First-principles data

orthorhombic Ag$_{2}$Nb(S$_{2}$)(P$_{2}$S$_{6}$) (Pnma), r2SCAN-optimized structure | G₀W₀@r2SCAN | calculated smallest direct gap 2.94 eV
pyrite-type OsS$_{2}$ (Pa$\bar{3}$) | DFT-HSE06 | calculated smallest direct gap 1.44 eV
double perovskite Sr$_{2}$YbNbO$_{6}$ | DFT-HSE06 | calculated smallest direct gap 4.94 eV
eulytine-type Bi$_{4}$Ge$_{3}$O$_{12}$, r2SCAN-optimized structure | G₀W₀@PBE | calculated smallest direct gap 5.38 eV [lab value: band gap 4.1 eV (eulytite, 298 K, approximate)]
orthorhombic CsYZnSe$_{3}$ (Cmcm), at the r2SCAN+rVV10 geometry | G₀W₀@r2SCAN | calculated smallest direct gap 3.85 eV [lab value: optical gap 2.29 eV (orthorhombic, (001) face)]
zircon DyVO$_{4}$, r2SCAN-optimized structure | PBE0 (remark: 4f levels left out) | calculated smallest direct gap 5.25 eV [lab value: band gap 3.72 eV (powder, diffuse reflectance)]
NaScSe2O6 (No. 62) | DFT (LDA) | calculated smallest direct gap 3.76 eV [lab value: optical gap 5.5 eV (298 K, UV-vis diffuse reflectance)]
Na3VB6O13 (P212121) | BLYP (remark: it relaxed far from the starting structure) | calculated smallest direct gap 3.42 eV
orthorhombic perovskite LaGaO$_{3}$ | vdW-DF-cx | calculated smallest direct gap 3.79 eV [lab value: band gap 4.4 eV (orthorhombic perovskite)]
cubic Ba$_{2}$ZnWO$_{6}$ (Fm$\bar{3}$m) | DFT-HSE06 | calculated smallest direct gap 4.63 eV
cubic Sn$_{2}$Ta$_{2}$O$_{7}$ (Fd$\bar{3}$m), r2SCAN-optimized structure | LC-ωPBE | calculated smallest direct gap 7.30 eV
monoclinic Pb$_{2}$O$_{3}$ (P2$_{1}$/c), r2SCAN-optimized structure | an optimally tuned hybrid with spin-orbit coupling | calculated smallest direct gap 2.23 eV
tetragonal Ru$_{2}$Ge$_{3}$, r2SCAN-optimized structure | HLE17 | calculated smallest direct gap 0.25 eV [lab value: band gap 0.34 eV (tetragonal (high-temperature), high-temperature phase, from resistivity, resistivity vs temperature)]
orthorhombic Ba$_{2}$YInSe$_{5}$ (Cmc2$_{1}$) | rVV10 | calculated smallest direct gap 0.91 eV [lab value: band gap 2.31 eV (powder, diffuse reflectance)]
beta-LiGaO$_{2}$, r2SCAN-optimized structure | r2SCANh | calculated smallest direct gap 4.85 eV [lab value: band gap 5.2 eV]
cubic KMnF$_{3}$ | optB88-vdW | calculated smallest direct gap 2.65 eV
rock-salt KBr (Fm$\bar{3}$m), at the r2SCAN+rVV10 geometry | TASK | calculated smallest direct gap 7.85 eV [lab value: band gap 7.6 eV]
monoclinic YCd$_{4}$O(BO$_{3}$)$_{3}$ (Cm) | DFT-HSE06 | calculated smallest direct gap 3.89 eV
stannite-type Cu$_{2}$ZnGeSe$_{4}$ | r2SCANh | calculated smallest direct gap 0.75 eV [lab value: Cu2ZnGeSe4 (I-4): band gap 1.38 eV (powder, diffuse reflectance)]
orthorhombic TlTaS$_{3}$ (Pnma) | DFT-HSE06 | calculated smallest direct gap 1.25 eV [lab value: band gap 0.78 eV (chain structure of edge-sharing double octahedra, powder, optical measurement)]
triclinic K$_{2}$B$_{4}$O$_{7}$ (P$\bar{1}$) | r2SCAN0 | calculated smallest direct gap 7.76 eV
hexagonal Na$_{3}$Sb (P6$_{3}$/mmc), at the r2SCAN+rVV10 geometry | HISS | calculated smallest direct gap 1.34 eV [lab value: band gap 1.1 eV (hexagonal, Na3As type, n-type)]
Hg3AsS4Br (P63mc) | HSE06+D3 | calculated smallest direct gap 2.59 eV
trigonal RbAg$_{2}$SbS$_{4}$ (P3$_{2}$21), at the r2SCAN+rVV10 geometry | HISS | calculated smallest direct gap 2.37 eV
orthorhombic SiSe$_{2}$ | HSE06+D3 | calculated smallest direct gap 2.86 eV
X2-Y$_{2}$SiO$_{5}$ (C2/c) | HSEsol | calculated smallest direct gap 6.46 eV [lab value: optical gap 6.69 eV (8 K)]
cubic LiZnN (F$\bar{4}$3m) | DFT-HSE06 | calculated smallest direct gap 1.89 eV [lab value: band gap 1.91 eV (at an unstated temperature)]
1:2 ordered perovskite Ba$_{3}$MgTa$_{2}$O$_{9}$ | DFT-PBE | calculated smallest direct gap 3.56 eV
Cs2MgGe3Se8 (P212121) | r2SCAN-L | calculated smallest direct gap 1.74 eV [lab value: band gap 2.04 eV (orthorhombic)]
monoclinic NaSb (P2$_{1}$/c) | r2SCAN, corrected for spin-orbit coupling | calculated smallest direct gap 0.84 eV [lab value: band gap 0.8 eV (monoclinic, approximate)]
rock-salt SrTe (Fm$\bar{3}$m) | r2SCAN, corrected for spin-orbit coupling | calculated smallest direct gap 2.67 eV [lab value: smallest direct gap 3.6 eV (optical spectroscopy)]
orthorhombic Nd$_{2}$Te$_{3}$ (Pnma) | BEEF-vdW (remark: 4f levels left out) | calculated smallest direct gap 0.08 eV [lab value: Nd2Te3 (Th3P4 type, I-43d): band gap 0.6 eV]